Calculated properties

crystal & symmetry & case & functional & remark & result & observed \\
\hline
BaPb$_{3}$ & R$\bar{3}$m & -2% [0001] uniaxial strain & PBE+D3(BJ) & - & average volume per atom 33.9 A^3/atom & - \\
WN (tungsten mononitride) & P6$_{3}$mc & - & PET-MAD-S 1.6 (machine-learned potential) & without LO-TO splitting & highest Γ-point phonon frequency 707 cm^-1 & - \\
AlN (aluminum nitride) & - & -0.75% [11$\bar{2}$0] uniaxial strain & PBE & - & mean ε$_{trans}$ 0.180 % & - \\
Cs2AuCuO2 & C2/m & - & AM05 & - & average volume per atom 28.6 A^3/atom & - \\
Li$_{5}$Ni$_{5}$O$_{12}$Sn$_{2}$ & C2 & - & PBE+U & - & maximum atom-resolved spin moment 1.760 μ_B & - \\
ZrTiO$_{4}$ (zirconium titanate) & Cmmm & +1.5% uniaxial deformation along [001], cell otherwise fixed & PET-MAD-S 1.6+D3(BJ) (machine-learned potential) & without LO-TO splitting & highest Γ-point phonon frequency 788 cm^-1 & unstrained ZrTiO4 (zirconium titanate, Zr/Ti disordered, Pbcn): highest zone-centre phonon = 790 cm⁻¹ (powder, Raman spectroscopy) \\
CdGeN$_{2}$ (cadmium germanium nitride) & P3m1 & under biaxial strain of +3% in the (0001) plane & PBE & - & cell parameter a 3.427 Å; cell parameter along the c axis 5.732 Å; mass density 6.069 g/cm3; mean nearest-neighbor separation 1.970 Å; (0001) out-of-plane strain -1.587 % & - \\
TiCl$_{4}$ (titanium(IV) chloride) & P2/c & - & PBE+D3(BJ) & doubtful & average electron effective mass 3.79 m0 & - \\
Br$_{4}$CsI$_{2}$NaPd & I$\bar{4}$m2 & at 6 GPa & PET-OMAD-S+D3(BJ) (machine-learned potential) & - & average volume per atom 25.9 A^3/atom & - \\
AlAs$_{6}$Ga$_{5}$ & P3m1 & - & r2SCAN+rVV10 & - & harmonic average of the effective mass of holes over crystal directions 0.162 m0 & - \\
Ba$_{2}$O$_{9}$SrTi$_{3}$ & Cmmm & under biaxial strain of -1% in the (001) plane & r2SCAN & - & longest center-to-vertex distance in the Ba coordination polyhedron 2.833 Å; (001) out-of-plane strain 0.708 % & - \\
IrRu$_{3}$ & Pmm2 & under biaxial strain of +1.5% in the (001) plane & PBE & - & average DOS within approximately ±0.2 eV of the Fermi level 0.889 states/eV per atom; E$_{strain}$ 12.56 meV/atom; average of the two in-plane principal stresses (tension taken as positive) 9.523 GPa & - \\
WC & Fm-3m & - & PBE & - & average DOS within approximately ±0.2 eV of the Fermi level 0.537 states/eV per atom & - \\
B$_{2}$CoMoW & Cmmm & - & PBEsol & - & mass density 11.80 g/cm3; mean nearest-neighbor separation 2.101 Å; cell parameter a 7.942 Å; lattice parameter b 7.976 Å; cell parameter along the c axis 3.202 Å; average nearest-neighbor distance at the 4-coordinate Co site 2.262 Å & - \\
GaIn$_{3}$O$_{6}$ & R3 & under biaxial strain of +1% in the (0001) plane & PBEsol & - & calculated VBM–CBM gap 0.96 eV & - \\
HfZrSi2O8 & C222 & +1% uniaxial strain along [100], other dimensions held & PBE & - & E$_{strain}$ 0.956 meV/atom; σ (uniaxial, tension positive) 2.661 GPa & - \\
fluorite silicon dioxide & - & - & rSCAN & doubtful: it includes the strain energy of another functional's geometry & energy per atom referenced to the P3121 structure 1291 meV/atom & - \\
NiAs-type chromium monotelluride & - & +2.4% (11$\bar{2}$0) biaxial strain, out-of-plane dimension fixed & PBEsol & - & mean nearest-neighbor separation 2.796 Å; shortest bond length from Cr to its first coordination sphere 2.796 Å; longest center-to-vertex distance in the Cr coordination polyhedron 3.035 Å & - \\
GeSiTi$_{2}$ & Pmmm & - & PBE & - & average volume per atom 15.4 A^3/atom & - \\
LuO$_{3}$Y & P3m1 & - & MACE-MPA-0 (machine-learned potential) & - & average volume per atom 13.3 A^3/atom & - \\
As$_{3}$SSe$_{2}$ & P$\bar{3}$m1 & at 10 GPa & PBE+D3(BJ) & - & average DOS within approximately ±0.2 eV of the Fermi level 0.455 states/eV per atom & - \\
B$_{3}$Ga$_{2}$InN$_{6}$ & P3m1 & - & PBE & - & average electron effective mass 0.45 m0 & - \\
CuO$_{2}$Zn & P$\bar{4}$m2 & - & MACE-MPA-0 (machine-learned potential) & - & minimum optical phonon frequency ω$_{min}$ at the Γ point (imaginary modes negative) 90.96 cm^-1 & - \\
AlCo$_{3}$Cu$_{4}$ & P3m1 & - & PBEsol & - & ΔH$_{f}$ 0.08 eV atom⁻¹ & - \\